Calculated properties

ordered Ge0.75Sn0.25 in C2/m, No. 12 by PBE => N(E) within ~0.4 eV of E_F 0.114 states/eV per atom
Pb4 Pt1 Rh1 in I422, No. 97 by LDA => N(E) within ~0.4 eV of E_F 0.524 states/eV per atom
zinc-blende GaBi in F-43m, Ti substituting for Ga, 1 in 16 by PBE => N(E) within ~0.4 eV of E_F 0.225 states/eV per atom, spin polarisation near the Fermi level 33.99 %
C3 Ge2 Si3 Sn2 in R3m, No. 160, Sb on the Sn site (3-fold site), 1 in 8 by PBE => N(E) within ~0.4 eV of E_F 0.153 states/eV per atom
L12 Ni3Fe by PBE => N(E) within ~0.4 eV of E_F 0.876 states/eV per atom, spin polarisation near the Fermi level -59.67 %, largest local magnetic moment (spin contribution) 2.914 μB [experiment: ordered moment 2.75 μB (for Fe, neutron diffraction)]
6R-TaS2, Br on the S site (site 4 of 4), 1 in 16 by r2SCAN => N(E) within ~0.4 eV of E_F 0.403 states/eV per atom
1T-PdSe2 by PBE => N(E) within ~0.4 eV of E_F 0.378 states/eV per atom
Mo1 S2 Te2 V1 in P-6m2, No. 187 by LAK => N(E) within ~0.4 eV of E_F 0.361 states/eV per atom, spin polarisation near the Fermi level -39.07 %, largest local magnetic moment (spin contribution) 0.889 μB